Calculated properties

According to r2SCAN meta-GGA, La₃BiO₆ (R3̄) (without spin polarization) has a volume of 18.1 A^3/atom.

According to rev-vdW-DF2, C2F6 (C2/m) has a volume of 12.7 A^3/atom.

At the r²SCAN+rVV10 level, BaAg₂SiSe₄ (I4̄2m) shows a volume of 25.7 A^3/atom.

According to r²SCAN+rVV10, PbPr₂Se₄ (I4̄2d) has a volume of 26.4 A^3/atom.

At the HSE06+D3 level, Bi₈Te₃ (R3̄m) shows a volume of 32.3 A^3/atom.

According to r²SCAN+rVV10, ordered SrSe₀.₅S₀.₅ (R3̄m) has a volume of 28.8 A^3/atom.

At the r²SCAN+U level, Ni₅ZrO₄(BO₃)₂ (Pmc2₁) shows a volume of 9.9 A^3/atom.

At the r²SCAN+rVV10 level, Rb₂As₃ (Fmmm) shows a volume of 34.5 A^3/atom.

According to r2SCAN meta-GGA, zircon-type thorium germanate has a volume of 14.4 A^3/atom. In experiments on ThGeO4 (I41/amd), the volume is 14.24 Å³/atom (diffraction).

At the HSE06 hybrid DFT level, thallic oxide (R3̄c) shows a volume of 14.2 A^3/atom. When Tl2O3 (Ia-3) is measured, the volume is 14.61 Å³/atom (diffraction).

At the r²SCAN+rVV10 level, Hf₅Sn₃ (P6₃/mcm) shows a volume of 21.6 A^3/atom. In experiments on it, the volume is 22.19 Å³/atom (diffraction).

According to r²SCAN+U, CaV₄O₁₀ (Pmm2) has a volume of 13.0 A^3/atom.

At the HSE06+D3 level, LaI₂Br (Cmcm) shows a volume of 34.9 A^3/atom.

According to r²SCAN+U, vanadium(III) oxyfluoride (Pmn2₁) has a volume of 11.0 A^3/atom.

According to r²SCAN+rVV10, Ba2ZnIn7 (P-4m2) has a volume of 28.5 A^3/atom.

According to r²SCAN+U, MgCoO₂ (P4/mmm) has a volume of 9.5 A^3/atom.

At the r2SCAN meta-GGA level, CuZn2InSe4 (I-42m) shows a volume of 23.6 A^3/atom.

According to r²SCAN+rVV10, B-type holmium(III) oxide has a volume of 13.3 A^3/atom. Measurements on Ho2O3 (Ia-3) find a volume of 14.80 Å³/atom (diffraction).

At the GGA-PBEsol level, CuSn2As3 (Cc) shows a volume of 25.3 A^3/atom.

At the r²SCAN+rVV10 level, Li₅ReN₄ (Pmmn) shows a volume of 10.6 A^3/atom.

According to r2SCAN meta-GGA, FePt5 (Cmmm) has a volume of 14.9 A^3/atom.

According to r²SCAN+D4, Sc₄GeTe₄ (P3̄m1) has a volume of 26.9 A^3/atom.

At the r²SCAN+U+rVV10 level, V3MoO6 (R3) shows a volume of 10.5 A^3/atom.

According to r2SCAN meta-GGA, Sc7In3N2 (I4/mmm) has a volume of 19.4 A^3/atom.